DFT results

ordered Ga0.5In0.5As (P3m1, no. 156) (on the lattice of GaInP2) was studied in DFT-LDA (remark: without LO-TO splitting), where its top zone-centre optical mode equals 298 cm⁻¹.
Within r2SCAN+rVV10, diantimony tritelluride (Sb2Te3) (R-3m, no. 166) (remark: without LO-TO splitting) is found to have a top zone-centre optical mode of 173 cm⁻¹. Experimentally, Sb2Te3 (R-3m) has a highest zone-centre phonon of 165.3 cm⁻¹ (rhombohedral layered tetradymite type, single crystal, 300 K, Raman spectroscopy).
Within SevenNet-0 (machine-learned potential), SnCO4 (C2/m, no. 12) (remark: without LO-TO splitting) is found to have a top zone-centre optical mode of 1078 cm⁻¹.
Within PET-OMat-S (machine-learned potential), GaBNAs (R3m, no. 160) (remark: without LO-TO splitting) is found to have a top zone-centre optical mode of 885 cm⁻¹.
HfNbO4 (P21/c) was studied in SevenNet-l3i5 (machine-learned potential) (remark: without LO-TO splitting), where its top zone-centre optical mode equals 679 cm⁻¹.
Pt3NiGe2Si2 (Pm, no. 6) was studied in SevenNet-l3i5 (machine-learned potential) (remark: without LO-TO splitting), where its top zone-centre optical mode equals 318 cm⁻¹.
rhombohedral moly disulfide (+2.25% shear strain between [0001] and [11-20]) was studied in SevenNet-l3i5+D3(BJ) (machine-learned potential) (remark: without LO-TO splitting), where its top zone-centre optical mode equals 459 cm⁻¹. Measurements on unstrained MoS2 (P63/mmc) find a highest zone-centre phonon of 470 cm⁻¹ (300 K, infrared reflectivity).
SnPtS4 (P2/m, no. 10) (-0.75% biaxial strain in the (001) plane) was studied in MACE-MPA-0+D3(BJ) (machine-learned potential) (remark: without LO-TO splitting), where its top zone-centre optical mode equals 331 cm⁻¹.